formula & symmetry & system & functional & remark & result & experiment \\
\hline
GaRhIrSc & #216 & - & BEEF-vdW & - & elastic tensor component C44 89.53 GPa; ν (Hill average) 0.315; aggregate compressional wave velocity VP 4.921 km/s; shear sound speed (polycrystalline) 2.558 km/s; Debye temperature from elastic constants 342.6 K & - \\
Bi2Si2O7 & #12 & - & r2SCAN+D3(BJ)-ATM & - & mh* (harmonic average over directions) 0.940 mₑ & - \\
zincblende indium(III) phosphide & #216 & +2% biaxial strain parallel to (110), zero out-of-plane strain & GFN1-xTB (tight binding) & without LO-TO splitting & ω_max(Γ) 313 1/cm & InP (F-43m): highest zone-centre phonon 304 cm⁻¹ (at room temperature, by Raman scattering, on a single crystal) \\
TiGeO4 & Cmmm & at 15 GPa & DFT-r2SCAN & - & calculated lowest direct band-gap energy E_dir 1.802 eV & - \\
TiAuZn & P-3m1 & on the lattice of TiRhZn & DFT-r2SCAN & - & basal-plane resistivity due to electron-phonon scattering at room temperature 37.77 μΩ cm; c-axis resistivity due to electron-phonon scattering at room temperature 12.26 μΩ cm; EPC constant λ 0.369; electron mean free path (EMFP) at room temperature 6.712 nm & - \\
PbSbO2Br & P21/m & - & AM05 & - & volume per atom 22.4 Å^3/atom & - \\
Pd4MoW & #123 & - & PET-OMAD-S (machine-learned potential) & - & Voigt–Reuss–Hill shear modulus 96.70 GPa; Hill-averaged Young's modulus 253.2 GPa; elastic tensor component C11 377.6 GPa; elastic tensor component C12 118.9 GPa; elastic tensor component C13 168.6 GPa; elastic tensor component C33 323.0 GPa & - \\
AgBaGe & #129 & - & WC & - & volume per atom 27.0 Å^3/atom & - \\
CN & Pnnm & +1% uniaxial strain along [010] & HSE06+BSE & - & refractive index at 589 nm including excitonic effects 2.282 & CN (Pbca): refractive index 1.462 (film, at 670 nm, 100 K, two-laser interferometry) \\
Cs3SO4Cl & #215 & - & vdW-DF2 & - & volume per atom 27.7 Å^3/atom & - \\
ZnAu2Pd2 & #139 & - & DFT (LDA) & - & volume per atom 14.8 Å^3/atom & - \\
Sc2Ca2O5 & #123 & - & MACE-MPA-0+D3(BJ) (machine-learned potential) & without LO-TO splitting & ω_max(Γ) 777 1/cm & - \\
Cu4Ti3Si2 & #189 & - & DFT-r2SCAN & - & DOS within ~0.2 eV of EF 0.433 states/eV per atom & - \\
BiPbO2F & #11 & uniaxial [001] strain of -0.75% & DFT-PBEsol & without LO-TO splitting & ω_max(Γ) 466 1/cm & - \\
AlScZnSe3Te & #1 & - & r2SCAN0 & - & calculated band gap 3.06 eV & - \\
In4Cd3ZnMg4 & #215 & - & DFT-HSE06 & - & calculated band gap 0.00 eV & - \\
Ni2Ti & #63 & uniaxial [010] strain of -1% & DFT-PBEsol & - & volume per atom 11.9 Å^3/atom & - \\
Zn2CdSe3 & #156 & at 3 gigapascals & DFT-HSE06 & without LO-TO splitting & ω_max(Γ) 241 1/cm & - \\
PtFrH2 & #63 & - & HISS & - & DOS within ~0.4 eV of EF 0.151 states/eV per atom & - \\
Al3NiRh2 & #123 & - & mBEEF & - & volume per atom 12.6 Å^3/atom & - \\
ZnPd2Zr & #139 & - & DFT-PBEsol & - & K0 165 GPa & - \\
SnZrS4 & #164 & superlattice with a 2 + 2 repeat & rev-vdW-DF2 & - & isotropic average of the lattice thermal conductivity tensor at room temperature 8.503 W/(m K); phonon thermal conductivity κph in the plane normal to c at room temperature 12.16 W/(m K); lattice thermal conductivity parallel to c (300 K) 1.189 W/(m K); direction-averaged lattice contribution to the thermal conductivity at room temperature with every element isotopically pure 8.686 W/(m K) & - \\
Mo2TaTi2 & #166 & - & DFT-r2SCAN & - & volume per atom 16.4 Å^3/atom & - \\
B2NP & #31 & - & PBEsol+D3(BJ) & doubtful: the gap is so narrow that the bands may be crossed or inverted & calculated lowest direct band-gap energy E_dir 0.614 eV & - \\